α-Al2O3: theory against experiment

C13: calculated: r2SCAN meta-GGA 120 GPa; B3LYP 111 GPa; BEEF-vdW 105 GPa; PBE0 122 GPa; HSE06+D3 129 GPa; PBE+D3 113 GPa; PET-MAD-S 1.6 (machine-learned potential) 106.2 GPa; optB88-vdW 112 GPa; MACE-MPA-0 (machine-learned potential) 112.4 GPa; DFT (PBE) 107 GPa; HSE06 hybrid DFT 122 GPa; r²SCAN0 129 GPa; r²SCANh 123 GPa; DFT-LDA 127 GPa | expt.: 116 GPa (trigonal (rhombohedral), single crystal); 115 GPa (sapphire (corundum), 298 K); 117 GPa (rhombohedral, single crystal)
C33: calculated: DFT (PBEsol) 466 GPa; AM05 466 GPa; HSE06+D3 518 GPa; DFT-LDA 492 GPa; rVV10 450 GPa; PBE0 503 GPa; HSEsol 513 GPa; revTPSS 468 GPa; r2SCAN meta-GGA 504.8 GPa; r²SCANh 517 GPa; BLYP 449 GPa; HSE06 hybrid DFT 503 GPa; DFT (PBE) 452.6 GPa; r²SCAN+rVV10 507.7 GPa | expt.: 499 GPa (α (sapphire), single crystal); 497 GPa (sapphire, 293 K); 501 GPa (corundum, 298 K); 498 GPa (corundum, single crystal, 293 K, ultrasonic)
Poisson's ratio: calculated: vdW-DF2 0.239; SCAN 0.235; HSE06+D3 0.235; vdW-DF-cx 0.236; DFT (PBE) 0.238; revPBE 0.238; r²SCAN+rVV10 0.235; DFT (PBEsol) 0.239; MS2 0.237; HSE06 hybrid DFT 0.238; rigid-ion Morse (force field) 0.289; r2SCAN meta-GGA 0.235; rVV10 0.241; DFT-LDA 0.239 | expt.: 0.27 (sapphire, 293 K); 0.26 (FP alumina fibre); 0.235 (isotropic average of measured elastic constants)